Y2Zn6Mg (space group P-3m1)
functional: r2SCAN+SOC
remark: doubtful: it includes the strain energy of another functional's geometry
formation energy from the elements: -0.30 eV/atom

Sn4Pb2SiC (space group I-4)
functional: PBEsol
longitudinal sound speed in the polycrystalline material: 3.496 km/s
polycrystalline transverse sound velocity: 1.856 km/s
Debye temperature from elastic constants: 203.1 K

orthorhombic molybdenum monoboride, (010) biaxial strain, ε = +1%
functional: PBEsol+DMFT
largest long-lived d-shell local moment in the paramagnetic state: 0.096 μB
largest instantaneous d-shell magnetic moment: 1.720 μB
QP mass enhancement: 1.088

CrCuTe4 (space group P2/m), (100) biaxial strain, ε = +1.5%
functional: PBEsol
atomic volume: 25.1 A^3/atom

MgCuAs (space group P63/mmc)
functional: PET-OMAD-S (machine-learned potential)
remark: without LO-TO splitting
top zone-centre optical mode: 266 cm^-1

lutetium orthotantalate (LuTaO4) (space group P2/c), +2.4% axial strain in the [010] direction
functional: PET-MAD-S 1.6 (machine-learned potential)
energy relative to the unstrained structure: 2.244 meV/atom
applied uniaxial stress (σ > 0 for tension): 2.225 GPa

aluminium thiophosphate (AlPS4) (space group I-4)
functional: r2SCAN+D4
atomic volume: 22.1 A^3/atom
lab value: AlPS4 (P222): volume = 23.99 Å³/atom (diffraction)

ordered Mg0.25Cd0.25Zn0.5Se (space group Pmm2)
functional: r²SCAN
directionally averaged hole effective mass (harmonic mean): 0.383 m_e

KGeO6I (space group P312)
functional: PBEsol
remark: without LO-TO splitting
top zone-centre optical mode: 687 cm^-1

Hg3Ga3Te2SeI3 (space group P31m)
functional: PET-OMat-S+D3(BJ) (machine-learned potential)
lowest zone-center optical phonon frequency (negative if imaginary): 26.50 cm^-1

MgCu2SnTe4 (space group I-4)
functional: r²SCAN
formation energy from the elements: -0.38 eV/atom

InAl2NP2 (space group Imm2), at 2 GPa
functional: MN15
calculated smallest direct gap: 3.260 eV

ordered Mg0.8Zn0.2S0.4Te0.2Se0.4 (space group Cm)
functional: r²SCAN
formation energy from the elements: -1.30 eV/atom

TiMoGe2Si2 (space group Amm2), +2% axial strain in the [001] direction
functional: r²SCAN
lowest zone-center optical phonon frequency (negative if imaginary): 136.5 cm^-1

MgZnS2 (space group I-42d)
functional: PBEsol
remark: without LO-TO splitting
top zone-centre optical mode: 354 cm^-1

Al2CS (space group I-42d)
functional: LDA
electron band mass: 0.32 m_e